[DFT (LDA)] KAs4O6Br [P6/mmm]: volume = 16.9 Å³ per atom [experimental value: volume = 17.86 Å³/atom (diffraction)]
[DFT-PBEsol] InBPSb [#160]: volume = 21.5 Å³ per atom
[PET-MAD-S 1.6 (machine-learned potential)] zinc-blende ZnS [#216]: volume = 19.6 Å³ per atom [experimental value: volume = 20.51 Å³/atom (diffraction)]
[DFT-PBEsol] Ga3N2As [#119]: density of states within about 0.2 eV of the Fermi level = 0.095 states/eV per atom, shear modulus (Hill average) = 56.44 GPa, Young's modulus (Hill average) = 147.4 GPa, elastic constant C11 = 200.8 GPa, elastic constant C12 = 88.16 GPa, elastic constant C13 = 102.1 GPa
[MACE-MPA-0 (machine-learned potential)] HfTaNb2C4 [#123]: lowest optical phonon at the zone centre (negative if imaginary) = 126.5 cm⁻¹
[PET-OMAD-S (machine-learned potential)] TaMo2 [#69] (remark: without LO-TO splitting): highest zone-center phonon frequency = 230 cm⁻¹
[DFT-r2SCAN] TaCuNiAl [#99]: volume = 13.3 Å³ per atom
[DFT-PBEsol] CuLaO2 [C2/m]: bulk modulus = 110 GPa [experimental value: CuLaO2 (delafossite, rhombohedral, R-3m): bulk modulus = 154 GPa (powder, high-pressure XRD)]
[DFT (LDA)] CoCuAl2 [#225]: lowest optical phonon at the zone centre (negative if imaginary) = 162.6 cm⁻¹
[DFT-PBEsol] zinc-blende GaSb [F-43m]: volume = 28.5 Å³ per atom
[GW (G0W0 from PBE)] YGaN2 [#115]: theoretical band gap = 1.24 eV
[PBEsol+D3] low quartz (silica), under uniaxial strain of +3.6% in the [0001] direction, other dimensions fixed: energy relative to the unstrained cell = 6.247 meV/atom, uniaxial stress, positive in tension = 4.511 GPa